DFT results

Calculations on CdO (Fm-3m) with PBEsol yield an average volume per atom of 13 Å^3/atom. Experimentally, it has a volume of 12.95 Å³/atom (diffraction).
With PET-OMAD-S (machine-learned potential), we obtain for AuCd-type PtNb an average volume per atom of 16 Å^3/atom.